Compound & Space group & Functional & V/N [Å^3/atom] & measured \\
\hline
beta-Sn & - & TM & 26.1 & volume 27.06 Å³/atom (298 K, diffraction) \\
Sn5MgS4Te2 & P3m1 & GGA-PBEsol & 32.6 & - \\